Computed values

Cs3TlCd2Br8 (space group P-3m1) / r2SCAN+rVV10 / principal component of the electric field gradient at the thallium site -6.35 ×10²¹ V/m² / asymmetry parameter of the electric field gradient at Tl 0.00 / principal component of the electric field gradient at the cadmium site -7.48 ×10²¹ V/m² / asymmetry parameter of the electric field gradient at Cd 0.00
monoclinic Th2TlRb3S6 (space group C2/m, no. 12) / r2SCAN+rVV10 / mean Bader charge on rubidium atoms 0.81 e / mean Bader charge on thallium atoms 0.55 e / mean Bader charge on thorium atoms 2.35 e / mean Bader charge on sulfur atoms -1.28 e
monoclinic ZnCuCa (space group C2/m, no. 12) / r²SCAN / hyperbolic spectral bandwidth Δ(ħω) 0.00 eV / average interband contribution to Im(ε) in the 800–2500 nm range 36
monoclinic Hg2RbBr5 (space group P21/m, no. 11) / r2SCAN+rVV10 / distance between the nearest mercury and bromine atoms 2.46 Å / distance between the nearest rubidium and bromine atoms 3.56 Å
triclinic ZnAg2LaF8 (space group P-1, no. 2) / r²SCAN / total magnetic moment per atom 0.1 μ_B/atom
triclinic C4H10DyN3O12 (space group P-1, no. 2) / r2SCAN+rVV10 / mean Bader charge on dysprosium atoms 2.33 e / mean Bader charge on carbon atoms 1.02 e / mean Bader charge on oxygen atoms -0.93 e / mean Bader charge on nitrogen atoms 0.22 e / mean Bader charge on hydrogen atoms 0.41 e
triclinic C20H12Cl4N2O2 (space group P-1, no. 2) / r2SCAN+rVV10 / V/N 11 Å^3/atom [lab value: volume = 12.06 Å³/atom (174 K, diffraction)]
monoclinic V5CaO7 (space group P21/m, no. 11) / HSE06 / calculated minimum direct band gap 1.13 eV
orthorhombic Bi2SrBa2 (space group Ibam, no. 72) / r2SCAN+rVV10 / shear modulus 11.3 GPa / E-modulus 29.5 GPa / Poisson ratio 0.31 / density 5.64 g cm⁻³ / hydrostatic bulk modulus 24.9 GPa / universal anisotropy index A^U 0.44
orthorhombic tin difluoride / r²SCAN / electron effective mass along b 0.65 m0 / electron mass parallel to the c-axis 0.76 m0 / me*[100] 0.79 m0
Cd4GeSe6 (space group Cc) / r2SCAN+rVV10 / E(VB) − E(VB−1) 0.00 eV
Ba2Pt4Ga3Ge (space group P-4m2) / r²SCAN / ρλ product along the least favorable axis 57.6 ×10⁻¹⁶ Ω m²